First-principles data

Calculations on Al2GaBSb4 [Pm] with DFT (PBEsol) yield a shear modulus (VRH average) of 35.57 GPa, an isotropic Young's modulus in the Voigt–Reuss–Hill (VRH) scheme of 89.27 GPa, a highest zone-center phonon frequency of the computed cell of 522.1 cm⁻¹, a ΔH_mix relative to GaAl3Sb4 (Pmm2) and GaB3Sb4 (Pmm2) of 56.35 meV atom⁻¹, a Hill-averaged Poisson ratio of 0.255 and a hardness (Vickers, empirical estimate) of 5.371 GPa.
Calculations on LaKSe2 [P63/mmc] with BEEF-vdW yield a C13 of 17.26 GPa, a C33 of 50.04 GPa, a C44 of 15.63 GPa, a Hill-averaged Poisson ratio of 0.258, a longitudinal sound velocity vl (polycrystalline) of 3.662 km/s and a vt (polycrystal) of 2.091 km/s.
Calculations on YInO3 [Cm] with DFT-LDA (remark: doubtful: it includes the strain energy of another functional's geometry) yield a formation energy per atom of -2.90 eV/atom.
Calculations on Hf2TiN3 [I4/mmm] with HSE06 hybrid DFT yield a formation energy per atom of -1.77 eV/atom.
With HSE06 hybrid DFT, we obtain for InAuSb2 [P4mm] (remark: without LO-TO splitting) a highest phonon wavenumber at q = 0 (without LO–TO splitting) of 109 cm⁻¹.
With HSE06 hybrid DFT, we obtain for Mg2NiN2 [Fmmm] a calculated band-gap energy of 2.05 eV.
With DFT (PBEsol), we obtain for Al2GaScN4 [P4mm] (remark: doubtful) an average electron effective mass of 0.21 m_0.
Calculations on Mg6Ga3Si2Ge [C2] (-2.4% biaxial strain in the (001) plane) with r2SCAN meta-GGA yield an a-axis length of 8.684 Å, a length of lattice vector b of 9.328 Å, a c-axis length of 5.794 Å, a D_calc of 3.569 g/cc, an average nearest-neighbor distance of 2.550 Å and a d_min(Mg–first shell) of 2.636 Å.
With PET-OMAD-S (machine-learned potential), we obtain for InSc2YN4 [Cmmm] a volume of 12.3 Å³/atom.
Calculations on GaNiW4C2 [P-6m2] with DFT (PBEsol) yield a C44 of 108.9 GPa, a Hill-averaged Poisson ratio of 0.326, a longitudinal sound velocity vl (polycrystalline) of 5.143 km/s, a vt (polycrystal) of 2.614 km/s and a Debye temperature from elastic constants of 373.4 K.
With HSE06 hybrid DFT, we obtain for Mo2Nb [Cmcm] (4 GPa) an electronic density of states near the Fermi level (within about 0.2 eV) of 0.384 states/eV per atom.
Calculations on WTaCN [P-6m2] with r2SCAN meta-GGA yield a formation energy per atom of -0.62 eV/atom.
Calculations on In4P3As [R-3m] with r2SCAN meta-GGA (remark: without LO-TO splitting) yield a highest phonon wavenumber at q = 0 (without LO–TO splitting) of 254 cm⁻¹.
Calculations on SnGe2Si5 [P3m1] with vdW-DF-cx yield an electronic density of states near the Fermi level (within about 0.2 eV) of 0.143 states/eV per atom.
Calculations on rhombohedral perovskite AlLaO3 (+0.8% strain applied along the [0001] axis) with MS1 yield a volume of 11.0 Å³/atom. In the lab, unstrained AlLaO3 (R-3c) shows a volume of 10.85 Å³/atom (diffraction).
Calculations on Sr2HfO4 [Pbam] (+3% biaxial strain in the (001) plane) with DFT (PBEsol) yield a volume of 15.2 Å³/atom.
Calculations on Ti3TaIn2 [P4/mmm] (at 10 GPa) with SOGGA11 yield a volume of 18.1 Å³/atom.
With r2SCAN meta-GGA, we obtain for PtCaN [P4/mmm] a volume of 16.5 Å³/atom.
With OFR2, we obtain for Ti2N [R-3m] a formation energy per atom of -1.41 eV/atom. Experiment gives Ti2N (P42/mnm) a formation enthalpy of -397.4 kJ/mol (handbook value quoted as experimental).
With DFT (PBEsol), we obtain for Sr3GeO4 [Amm2] a harmonic mean of the directional hole effective masses of 0.550 m_0.
With vdW-DF2, we obtain for Al2In5As4Sb3 [R3m] a calculated band-gap energy of 0.00 eV.
Calculations on Al2InAsSb2 [P3m1] with MACE-MPA-0 (machine-learned potential) yield a bulk modulus of 49 GPa.
Calculations on Cu4AgRh [P4/mmm] with r2SCAN+SOC yield a volume of 12.9 Å³/atom.
With r2SCAN meta-GGA, we obtain for BaAu2BAs [I4mm] a product of resistivity and electron mean free path along the c direction of 123.7 10⁻¹⁶ Ω m².
With Stillinger-Weber (force field), we obtain for CdZn3SeTe3 [Amm2] (+1% biaxial strain in the (010) plane) a strain energy per atom of 1.604 meV atom⁻¹ and a half-trace of the in-plane stress tensor (compression negative) of 0.917 GPa.
With PET-OMat-S (machine-learned potential), we obtain for Mg2Hg4Se5Te [P3m1] (on the lattice of Mg2Cd4Se5Te) a frequency of the lowest Γ-point optical mode (negative values denote imaginary frequencies) of 15.52 cm⁻¹.
With vdW-DF-C09, we obtain for Na2LiLu3S6 [C2/m] (remark: doubtful) an average electron effective mass of 0.46 m_0.
Calculations on Sc3AsS2Se4 [Cm] with r2SCAN+SOC (remark: doubtful: it includes the strain energy of another functional's geometry) yield a formation energy per atom of -1.55 eV/atom.
Calculations on Zn2GeO4 [Pbam] with HSE06 hybrid DFT yield a calculated direct band gap of 3.492 eV. As measured, Zn2GeO4 (R-3) has a band gap of 4.9 eV (300 K).
Calculations on AlAgSr2 [Fm-3m] with PBEsol+SOC yield an electronic density of states near the Fermi level (within about 0.2 eV) of 0.818 states/eV per atom and an average vF of 4.231 10⁵ m/s.
With PET-OMAD-S+D3(BJ) (machine-learned potential), we obtain for GeSiC2 [R3m] (10 GPa) an average lattice thermal conductivity at 300 K of 228.6 W/m·K, a basal-plane (⊥ c) lattice thermal conductivity at T = 300 K of 261.3 W/m·K, a lattice thermal conductivity in the c direction at 300 K of 163.1 W/m·K and a Tr(κL)/3 at 300 K with zero isotopic mass variance of 317.1 W/m·K.
With WC, we obtain for BeCN2 [I-4m2] an average electron effective mass of 0.74 m_0.